| Formula | Space group | System | Method | Remark | Result | experiment |
|---|---|---|---|---|---|---|
| F4GeSn | P2_1 | - | HSE06 | - | calculated band-gap energy 4.69 eV | - |
| intermetallic LuCr2Ga | Fm-3m | - | r2SCAN+rVV10 | - | average electron effective mass 0.41 m₀ | - |
| copper tin arsenide (CuSn3As4) | P-43m | - | r2SCAN+rVV10 | - | mass per unit volume 5.57 g/cm3; signed distance to the hull of all other phases (positive above) 56 meV/atom; cohesive energy of the solid 3.38 eV per atom; DOS at the Fermi level 0.35 per eV per atom | - |
| lithium vanadium phosphide (Li2VP2) | P-4m2 | - | r2SCAN | the magnetic order is undecided | net magnetic moment μ 0.20 μ_B/atom | - |
| intermetallic LiPd4Al3 | Im-3m | - | r2SCAN | - | net magnetic moment μ 0.00 μ_B/atom | - |
| Cl9PTe | Ima2 | - | HSE06 | - | calculated band-gap energy 2.88 eV | - |
| intermetallic ThBi | Pm-3m | - | r2SCAN | - | flat-surface absorptance averaged over the solar spectrum 50 %; localised surface plasmon Q factor (−ε_1/ε_2) for 555 nm light 0.00; 555 nm reflectivity 53 %; daylight transmittance at a film thickness of 10 nm 16 %; ΔR between polarizations at 555 nm 0 points; ω_p,mid/ω_p,max (principal values) 1 | - |
| nitratine (NaNO3) | R-3c | - | r2SCAN | without LO-TO splitting | highest phonon wavenumber at q = 0 (without LO–TO splitting) 1409 cm-1 | NaNO3 (R-3c): highest zone-centre phonon = 1384 cm⁻¹ (powder, film, micro-Raman) |
| vanadium oxide (V2O5) | Fdd2 | - | r2SCAN+rVV10 | - | mass per unit volume 2.69 g/cm3; cohesive energy of the solid 5.87 eV per atom | V2O5 (Pmmn): cohesive energy = 5.68 eV per atom (atomization enthalpy at 298 K, from measured heats, thermochemical cycle); V2O5 (orthorhombic, Pmmn): density = 3.35 g/cm³ |
| tantalum tungsten carbide (TaW2C) | I4/mmm | - | r2SCANh | - | calculated band-gap energy 0.00 eV | - |
| double perovskite Ba2ScNbO6 | Fm-3m | - | r2SCAN | - | average sound velocity v_m 4.53 km s⁻¹; highest acoustic velocity v_max over all propagation directions 7.00 km s⁻¹; minimum sound velocity over all directions 4.07 km s⁻¹; characteristic acoustic impedance of the polycrystalline material 42.2 MRayl; Cahill's glass limit of the phonon thermal conductivity at 300 K 1.19 W/(m·K) | - |
| lanthanum molybdenum oxide (La2MoO6) | I4_1/acd | - | r2SCAN | - | mass per unit volume 5.78 g/cm3; signed distance to the hull of all other phases (positive above) -56 meV/atom; cohesive energy of the solid 6.57 eV per atom | - |
| intermetallic Cs2Au | Pnma | - | PBE | - | E_form -0.20 eV per atom | - |
| actinium chloride (AcCl) | P6_3/mmc | - | r2SCAN+rVV10 | - | E_form -1.81 eV per atom | - |
| AlMgN3Si | Cc | - | r2SCAN | - | calculated band-gap energy 4.75 eV | - |
| platinum iodide (PtI2) | Pnnm | temperature: 300, doping: 18 | r2SCAN | - | n-type conductivity effective mass (10¹⁸ cm⁻³, 300 K) 0.99 m₀; n-type Fermi surface complexity factor N_v*K* (10¹⁸ cm⁻³, 300 K) 16.8; doping-optimised n-type power factor along the most favourable axis at 300 K for a 10 fs scattering time 182.6 μW/(cm K²); inertial effective mass at 300 K for hole doping of 10¹⁸ cm⁻³ 1.38 m₀; Fermi surface complexity factor at a hole concentration of 10¹⁸ cm⁻³ and 300 K 5.3; p-type PF_max (best axis, 300 K, τ = 10 fs) 47.0 μW/(cm K²) | - |
| GeO4Ti | P2/c | - | r2SCAN | - | mass per unit volume 5.27 g/cm3; cohesive energy of the solid 5.86 eV per atom | - |
| BiBr2O2Y | R3m | - | r2SCAN | - | volume 22.6 Å³ per atom | - |
| BrCsI3 | P-6m2 | - | r2SCAN+rVV10 | - | mass per unit volume 4.47 g/cm3; signed distance to the hull of all other phases (positive above) 109 meV/atom; cohesive energy of the solid 2.06 eV per atom; DOS at the Fermi level 0.14 per eV per atom | - |
| tin tantalum sulfide (Sn3TaS8) | P-3m1 | wavelength: 633, thickness: 200 | PBEsol, for the best-conducting or the mean polarisation | - | first plasmon energy E_p (best-conducting or mean polarisation) 0.80 eV | - |
| BaCu2As2 | I4/mmm | wavelength: 555, thickness: 10 | PBEsol | - | smallest principal plasma frequency ħω_p 3.44 eV; ω_p,mid/ω_p,max (principal values) 1; 555 nm reflectivity 42 %; localised surface plasmon Q factor (−ε_1/ε_2) for 555 nm light 0.00; lightness in CIE L*a*b* colour space 71; a* 3 | - |
| rocksalt AsY | - | - | PBEsol, quasi-harmonic to first order | - | α_L (directional mean, 300 K, PBEsol) 9.7 ×10⁻⁶ K⁻¹; average α_L (PBEsol, 300–1000 K) 10.1 ×10⁻⁶ K⁻¹; PBEsol Grüneisen parameter γ at 300 K 1.43 | - |
| magnesium indium telluride (MgIn2Te4) | P-42m | - | rev-vdW-DF2 | - | E_form -0.45 eV per atom | - |
| lead platinum oxide (PbPtO2) | Imma | - | HSE06 | - | calculated band-gap energy 1.05 eV | - |